Calculated properties

HSE gives BaSn<sub>2</sub>P<sub>2</sub> [R-3m, rhombohedral] a computed direct band gap of 0.19 eV and a computed energy gap including spin-orbit interaction of 0.15 eV.

r²SCAN gives tetragonal strontium magnesium tungstate a computed direct band gap of 3.47 eV. In experiments on it, the optical gap is 3.6 eV (onset of absorption, approximate).

HSE predicts that SrTbF<sub>5</sub> [P2<sub>1</sub>/c, monoclinic] (remark: 4f levels left out) has a computed direct band gap of 9.20 eV and a computed energy gap including spin-orbit interaction of 9.15 eV.

HSEsol predicts that Ca<sub>4</sub>ZnO<sub>5</sub> [R-3m, rhombohedral] has a computed direct band gap of 5.11 eV, a density ρ of 4.06 g cm⁻³ and a ΔE vs. competing phases of 55 meV atom⁻¹.

HSE gives MgB<sub>12</sub>C<sub>2</sub> [Imma, orthorhombic] a computed direct band gap of 3.11 eV.

HSE gives Gd2Ru2O7 [Fd-3m] a computed direct band gap of 1.77 eV and a computed energy gap including spin-orbit interaction of 1.56 eV.

r²SCAN gives CdZn3S4 [P-43m] a computed direct band gap of 2.29 eV. When Cd0.25Zn0.75S (alloy, P63mc) is measured, the band gap is 3.2 eV (film, optical absorption).

HSE gives Hg<sub>3</sub>CdTe<sub>4</sub> [P-43m, cubic] a computed direct band gap of 0.33 eV.

HSE gives disodium trithiocarbonate (Na<sub>2</sub>CS<sub>3</sub>) [C2/c, monoclinic] a computed direct band gap of 2.65 eV, a density ρ of 1.92 g cm⁻³ and a ΔE vs. competing phases of 110 meV atom⁻¹.

HSE predicts that wurtzite-derived Zn<sub>2</sub>PN<sub>3</sub> has a computed direct band gap of 4.97 eV, a density ρ of 5.38 g cm⁻³ and a ΔE vs. competing phases of -177 meV atom⁻¹.

HSE gives Zn<sub>3</sub>Al<sub>2</sub>S<sub>6</sub> [R3, rhombohedral] a computed direct band gap of 3.71 eV, a density ρ of 3.17 g cm⁻³ and a ΔE vs. competing phases of 30 meV atom⁻¹.

HSE predicts that SrLaAgS3 [C2/m] has a computed direct band gap of 1.92 eV and a computed energy gap including spin-orbit interaction of 1.90 eV.

HSE predicts that SnGeO4 [Cmmm] has a computed direct band gap of 2.97 eV and a computed energy gap including spin-orbit interaction of 2.97 eV.

HSE predicts that MgZnS<sub>2</sub> [Pna2<sub>1</sub>, orthorhombic] has a computed direct band gap of 4.03 eV.

HSE gives SrTe3O8 [P42/m] a computed direct band gap of 3.76 eV.

HSE gives RbKSrNb<sub>6</sub>Cl<sub>18</sub> [R3, rhombohedral] a computed direct band gap of 1.65 eV, a computed energy gap including spin-orbit interaction of 1.63 eV, a density ρ of 3.40 g cm⁻³ and a ΔE vs. competing phases of 0 meV atom⁻¹.

HSE gives SrTi<sub>2</sub>O<sub>5</sub> [Pnma, orthorhombic] a computed direct band gap of 4.79 eV, a density ρ of 4.19 g cm⁻³ and a ΔE vs. competing phases of 5 meV atom⁻¹.

HSE predicts that LiGeSbTe<sub>3</sub> [P1, triclinic] has a computed direct band gap of 0.43 eV and a computed energy gap including spin-orbit interaction of 0.36 eV.

HSE predicts that magnesium dimolybdate (MgMo<sub>2</sub>O<sub>7</sub>) [P2<sub>1</sub>/c, monoclinic] has a computed direct band gap of 5.11 eV.

r²SCAN predicts that LaMgAuP2 [P3m1] has a computed direct band gap of 1.14 eV and a computed energy gap including spin-orbit interaction of 0.57 eV.

HSE predicts that Tl<sub>2</sub>HfO<sub>3</sub> [P2<sub>1</sub>/m, monoclinic] has a computed direct band gap of 2.87 eV.

HSE predicts that Ba<sub>3</sub>Sc(BO<sub>3</sub>)<sub>3</sub> [R-3, rhombohedral] has a computed direct band gap of 6.34 eV and a computed energy gap including spin-orbit interaction of 6.26 eV.

HSE predicts that Ba<sub>3</sub>SnO<sub>4</sub> [Pmn2<sub>1</sub>, orthorhombic] has a computed direct band gap of 3.57 eV and a computed energy gap including spin-orbit interaction of 2.90 eV.

HSE predicts that γ-Fe<sub>2</sub>WO<sub>6</sub> has a computed direct band gap of 3.03 eV, a density ρ of 6.88 g cm⁻³ and a ΔE vs. competing phases of 31 meV atom⁻¹.

HSE06+D3 predicts that RuGe [P213] has a computed direct band gap of 0.72 eV, a computed energy gap including spin-orbit interaction of 0.53 eV, a density ρ of 10.66 g cm⁻³ and a ΔE vs. competing phases of -68 meV atom⁻¹. In experiments on it, the band gap is 0.15 eV (B20 cubic, ceramic, electrical resistivity).

HSE gives RaSrV4N8 [P-31m] a computed direct band gap of 2.33 eV.

HSE gives PtSnO<sub>4</sub> [I4<sub>1</sub>md, tetragonal] a computed direct band gap of 2.72 eV, a computed energy gap including spin-orbit interaction of 2.69 eV, a density ρ of 9.21 g cm⁻³ and a ΔE vs. competing phases of 6 meV atom⁻¹.

HSE06+D3 predicts that Ga<sub>2</sub>SbP [I-42d, tetragonal] has a computed direct band gap of 1.75 eV, a computed energy gap including spin-orbit interaction of 1.48 eV, a density ρ of 5.21 g cm⁻³ and a ΔE vs. competing phases of 33 meV atom⁻¹.

HSE gives Sr(VO)<sub>2</sub>(PO<sub>4</sub>)<sub>2</sub> [Fdd2, orthorhombic] a computed direct band gap of 3.42 eV, a density ρ of 3.95 g cm⁻³ and a ΔE vs. competing phases of -3 meV atom⁻¹.

HSE gives CdZn3O4 [Pmn21] a computed direct band gap of 1.99 eV and a computed energy gap including spin-orbit interaction of 1.98 eV. When CdZn3O4 (alloy, P63mc) is measured, the band gap is 2.46 eV (film, near-band-edge luminescence).

HSE gives CaGe2O5 [Pbam] a computed direct band gap of 4.88 eV and a computed energy gap including spin-orbit interaction of 4.88 eV.

HSE gives SrGaO(BO<sub>3</sub>) [Pnma, orthorhombic] a computed direct band gap of 5.55 eV, a computed energy gap including spin-orbit interaction of 5.44 eV, a density ρ of 4.74 g cm⁻³ and a ΔE vs. competing phases of 54 meV atom⁻¹.